Within GGA-PBEsol, LaRh2Si2N(100) (I4/mmm) (6.0 Å thick film) is found to have a density of states N(E) averaged over approximately EF ± 0.2 eV of 0.606 states/eV per atom. Germanium incorporated on the aluminum sublattice (8-fold site) in TiCo2Al3 (P4/mmm) (1/12 substitution) was studied in r²SCAN, where its density of states N(E) averaged over approximately EF ± 0.4 eV equals 0.568 states/eV per atom. Within r²SCAN, Zr4Ta2NbVGe4 (C2/m) is found to have a density of states N(E) averaged over approximately EF ± 0.4 eV of 0.513 states/eV per atom and an enthalpy of mixing ΔH_mix from the Immm end members Zr2TaNbGe2 and Zr2TaVGe2 of 8.247 meV atom⁻¹. Within r²SCAN, dicesium cerium hexachloride (Cs2CeCl6) (Fm-3m) is found to have a mean atomic volume of 34.1 Å3/atom. Experimentally, Cs2CeCl6 (P-3m1) has a volume of 32.48 Å³/atom (diffraction). Within HSE, HfAsP(100) (P4/nmm) (14.3 Å thick film) is found to have a workfunction of 4.37 eV. A neutral H interstitial in TiGeO4 (Cmmm) (24-atom cell) was studied in MS-PBEl (remark: doubtful), where its net spin magnetisation per cell equals 0.001 μB and its largest single-site spin moment (m_max) equals 0.001 μB. Within HISS+SOC, wolframite-type gallium orthoniobate(010) (11.1 Å thick film) is found to have a calculated direct gap Eg,dir of 5.196 eV. Within r²SCAN, ordered In0.5Al0.5Se(001) (C2/c) (7.4 Å thick film) is found to have a surface energy of 0.48 J/m².